Simulation summary

At the PBEsol level, Mg₄SSeTe₂ [Pm, No. 6] shows a ρ_calc of 3.373 g cm⁻³, an avg. NN distance rNN of 2.565 Å, a cell parameter a of 7.014 Å, a b of 4.332 Å, a c of 7.509 Å and a β (conventional cell) of 90.01 deg.

According to PBE, HfSiC₂ [P6₃mc, No. 186] (+1.5% biaxial strain in the (0001) plane) (remark: without LO-TO splitting) has an ω_max(Γ) of 792 cm^-1.

At the PBE level, a sheet of ordered GeTe₀.₅Se₀.₅ (+2% uniaxial strain along a shortest lattice vector) shows an EA of 3.7 eV.

At the r2SCAN level, ordered Si₀.₅Ge₀.₅ [Imm2, No. 44] shows a V/N of 21 Å³ per atom.

At the LDA level, SnPtS4 [C2/m] (+3% biaxial strain in the (001) plane) shows a hole effective mass (harmonic mean over directions) of 0.720 mₑ.

According to PBEsol, Pb2MgSe2Te [P-3m1] (+0.8% uniaxial strain along [0001]) has an average transverse strain of -0.281 %.

According to PBE, Sn₂CSe₆ [C222, No. 21] (at 4.5 GPa) has a V/N of 31 Å³ per atom.

At the MS2 level, AuAgSe [Pmmm, No. 47] (at 15 GPa) shows a density of states within about 0.2 eV of the Fermi energy of 0.269 states/eV per atom.

In experiments on unstrained Cu2O (cuprite, Pn-3m), the band gap is 2.0 eV. According to PBE, Cu₂O (dicopper oxide) [Pn3̄m, No. 224] (-1.5% uniaxial strain along [111]) has a calculated bandgap energy of 0.5 eV.

At the PBE level, a sheet of ZrSnSe₄ (+1% uniaxial strain along a shortest lattice vector) shows a WF of 5.8 eV.

According to PET-MAD-S 1.6 (machine-learned potential), AgGaSeTe [Cm, No. 8] has a V/N of 23 Å³ per atom.

According to PBEsol, Mn₂RuPtP₂ [Pmn2₁, No. 31] has a calculated bandgap energy of 0.0 eV.

According to PBE, a sheet of AlGaCdS₄ (on the lattice of AlGaMgS4) has an avg. NN distance rNN of 2.389 Å, a geometric thickness (center to center of the outermost atoms) of 9.612 Å and an average nearest-neighbor distance at the 3-coordinate Cd site of 2.429 Å.

According to PBE, Fe₃CoNi₈ [P2/m, No. 10] (+0.75% uniaxial strain along [001]) has a total magnetic moment per atom of 1.3 μ_B/atom.

At the PET-OMat-S (machine-learned potential) level, AlZrN₂ [P3̄m1, No. 164] shows a K0 of 222 GPa.

According to SCAN, HfZrGe2O8 [Pm] has a hole effective mass (harmonic mean over directions) of 2.354 mₑ.

According to PBEsol, SnSi₅C₆ [P3m1, No. 156] has a cell parameter a of 3.159 Å, a c of 15.58 Å, a ρ_calc of 4.083 g cm⁻³, an avg. NN distance rNN of 1.899 Å, a d_min(C–first shell) of 1.843 Å and a distance from C to its farthest first-shell neighbor of 2.047 Å.

At the CHGNet 0.3.0 (machine-learned potential) level, InGaPSb [Pmm2] (-1.6% biaxial strain in the (001) plane) (remark: doubtful: it relaxed to a cell whose proportions differ from the given one's by over 8%) shows a min. optical phonon freq. at Γ (imag. as negative) of 40.43 cm^-1.

According to AM05, ordered MgTe₀.₅S₀.₅ [P4̄m2, No. 115] has a heat of formation of -1.1 eV per atom.

At the PBE level, TaWCo6 [P-6m2] shows a V/N of 12 Å³ per atom.

At the PET-MAD-S 1.6 (machine-learned potential) level, CaZnBiF [P4/nmm] (remark: without LO-TO splitting) shows an ω_max(Γ) of 255 cm^-1.

Measurements on Si0.75Ge0.25 (diamond-type random alloy, Fd-3m) find a highest zone-centre phonon of 502 cm⁻¹ (film, 300 K, Raman scattering). At the LDA level, GeSi3 [P3m1] (+2% biaxial strain in the (10-10) plane, other dimensions held) (remark: without LO-TO splitting) shows an ω_max(Γ) of 484 cm^-1.

According to rev-vdW-DF2, PtWSe₄ [P2/m, No. 10] (at 4 GPa) has a density of states within about 0.2 eV of the Fermi energy of 0.548 states/eV per atom.

According to PBEsol, CoCuAl [F4̄3m, No. 216] (+1.5% biaxial strain in the (111) plane) has a density of states within about 0.2 eV of the Fermi energy of 1.045 states/eV per atom, a ⟨vF⟩ of 2.534 10⁵ m/s, a spin polarization around the Fermi energy of -42.87 % and a largest local magnetic moment (spin contribution) of 0.699 μ_B.